DFT results

compound; space group; system; method; remark; result; expt.
Sn2GeSi; P-4m2; +1.2% biaxial strain in the (001) plane; GFN1-xTB (tight binding); -; "E_strain 1.758 meV/atom; average in-plane normal stress (+ tensile, − compressive) 0.849 GPa"; -
9R Li; R-3m; -; DFT-PBEsol; -; "D(E) averaged from about 0.4 eV below to about 0.4 eV above EF 0.471 states/eV per atom; direction-averaged Drude plasma frequency 6.509 eV; basal-plane Drude plasma energy ħω_p 6.420 eV; Drude plasma frequency for light polarized along c 6.684 eV; orientation-averaged ρλ product 9.599 10⁻¹⁶ Ω m²; in-plane ρλ product 9.734 10⁻¹⁶ Ω m²"; Li (Im-3m): plasma energy = 6.4 eV (by fitting optical data), plasma energy = 6.4 eV (Drude fit to optical data)
villiaumite (NaF); -; -; DFT-PBE; -; average volume per atom 13.1 Å^3/atom; volume = 12.49 Å³/atom (341 K, diffraction)
hexagonal Na3Sb; P63/mmc; -2% biaxial strain in the (0001) plane; PBE+D3(BJ); -; hole effective mass (harmonic mean over directions) 0.222 m₀; -
InSc2N3; P-3m1; -; GW (G₀W₀@PBE); -; computed Eg^dir 3.138 eV; -
BaSi; Cmcm; -; DFT-r2SCAN; doubtful; average electron speed at the Fermi level 2.902 10⁵ m/s; -
TiMoN; P3m1; -; DFT-PBE; -; average volume per atom 12.3 Å^3/atom; -
zinc-blende AlP; F-43m; +2.4% uniaxial strain along [001]; DFT (LDA); -; average volume per atom 20.2 Å^3/atom; -
AlBN2; R3m; +1.6% biaxial strain in the (0001) plane; DFT-PBEsol; -; K0 228 GPa; -
Zr2HfC3; I4/mmm; -; WC; -; D(E) averaged from about 0.2 eV below to about 0.2 eV above EF 0.144 states/eV per atom; -
AlCuAg; P3m1; -; DFT-PBEsol; -; "lowest zone-center optical phonon frequency (negative if imaginary) 83.14 cm^-1; ρph(300 K) in the ab plane 7.082 uOhm cm; c-axis electron-phonon resistivity at room temperature 5.952 uOhm cm; electron-phonon coupling parameter 0.334; mean free path le of conduction electrons at room temperature 14.59 nm"; -
tetragonal LaC2; I4/mmm; +2.4% biaxial strain in the (001) plane, other dimensions held; r²SCAN+SOC; -; "D(E) averaged from about 0.2 eV below to about 0.2 eV above EF 0.342 states/eV per atom; average electron speed at the Fermi level 7.281 10⁵ m/s; E_strain 12.45 meV/atom; average in-plane normal stress (+ tensile, − compressive) 4.536 GPa"; -